First-principles data

When orthorhombic BeSeTeZn [Pmm2, #25] (+2.4% equibiaxial strain in (100)) is calculated with DFT (LDA), the mean atomic volume is 22 Å^3/atom.

We ran DFT (r2SCAN) on orthorhombic FeSeTe [Pmn21, #31] and found that its Voigt–Reuss–Hill shear modulus is 86.78 GPa, its Young's modulus (Voigt–Reuss–Hill average) is 205.4 GPa, its ν_H is 0.183, its polycrystalline longitudinal sound velocity is 5.386 km/s and its polycrystalline shear wave velocity is 3.353 km/s.

When monoclinic IrPt3Si4 [Pm, #6] is calculated with DFT (r2SCAN) (remark: doubtful: it includes the strain energy of another functional's geometry), the formation energy from the elements is -0.7 eV atom⁻¹.

We ran DFT (LDA) on a freestanding sheet of CdPSe3 and found that its electron affinity χ is 4.5 eV.

When tetragonal Co4Fe5Pt [P4/mmm, #123] is calculated with DFT (r2SCAN), the magnetization M is 2.3 μ_B/atom.

When Sc2GaAlO6 [P-6m2] (at 8 GPa) is calculated with DFT (LDA), the mean atomic volume is 10 Å^3/atom.

We ran PET-OMAD-S (machine-learned potential) on a freestanding sheet of ClPW (biaxial in-plane strain ε = +4%) (remark: without LO-TO splitting) and found that its top zone-centre optical mode is 374 cm⁻¹.

We ran DFT (LDA) on rhombohedral CNTiV [R3m, #160] and found that its N(E) within ~0.2 eV of E_F is 0.400 states/eV per atom and its Fermi-surface average of v_F is 4.481 10⁵ m/s.

As measured, MgZnO2 (alloy, P63mc) has a band gap of 4.5 eV (film). We ran GW (G₀W₀@PBE) on MgZnO2 [P-4m2] and found that its computed minimum direct band gap is 3.594 eV.

We ran PET-OMAD-S (machine-learned potential) on L12 Al3Lu [Pm-3m, #221] (in the LuGa3 lattice) and found that its bulk modulus B is 75 GPa.

We ran MACE-MPA-0+D3(BJ) (machine-learned potential) on tetragonal Bi2Br2OS [P-4m2, #115] and found that its formation energy from the elements is -0.9 eV atom⁻¹.

When tetragonal BaHf2O6Sr [P4/mmm, #123] (uniaxial [001] strain of -2.4%) is calculated with DFT-PBEsol, the average lateral strain is 0.454 %.